vdW-DF2 gives Ag2CuSbSe4 (I-42m) a ΔEf of -0.1 eV per atom.
DFT (r2SCAN) predicts that C6Sr (R-3m) has a ρ(300 K) of 14 μΩ cm.
DFT (LDA) predicts that CsHS (P2_1/m) (remark: without LO-TO splitting) has a top zone-centre optical mode of 2624 cm⁻¹.
PET-OMAD-S (machine-learned potential) predicts that BeCd4S6Zn (Cm) has an atomic volume of 22 Å³/atom.
DFT (r2SCAN) gives Ru2AgCu3 (Amm2) (at 1.5 GPa) an atomic volume of 13 Å³/atom.
DFT (r2SCAN) gives AuCuSn (I4/mmm) (uniaxial strain ∥ [110]: +4.5%) (remark: without LO-TO splitting) a top zone-centre optical mode of 175 cm⁻¹.
hybrid DFT (HSE06) predicts that AuCu4Hf (F-43m) has a calculated bandgap energy of 0.0 eV.
TASK gives HOScSe (P2_1/m) (remark: doubtful) a directionally averaged hole effective mass (harmonic mean) of 0.690 mₑ.
As measured, InCuSe2 (I-42d) has a highest zone-centre phonon of 212 cm⁻¹ (unpolarised far-infrared reflectivity). DFT (r2SCAN) gives InCuSe2 (R-3m) (remark: without LO-TO splitting) a top zone-centre optical mode of 317 cm⁻¹.
rev-vdW-DF2 gives rhombohedral graphite (C) (R-3m) (biaxially strained by -2.4% in the (0001) plane, cell otherwise fixed) a strain energy of 42.33 meV/atom and a ⟨σ∥⟩ (tension positive) of -33.53 GPa.
hybrid DFT (HSE06) predicts that GeNi2 (P6_3/mmc) ((11-20) plane strained biaxially by +0.5%) has an average DOS within approximately ±0.2 eV of the Fermi level of 0.416 states/eV per atom, a strain energy of 0.351 meV/atom and a ⟨σ∥⟩ (tension positive) of 1.075 GPa.
HSE06+D3(BJ) predicts that Hf2TiSSe5 (Cm) (at 3 GPa) has a calculated bandgap energy of 0.2 eV.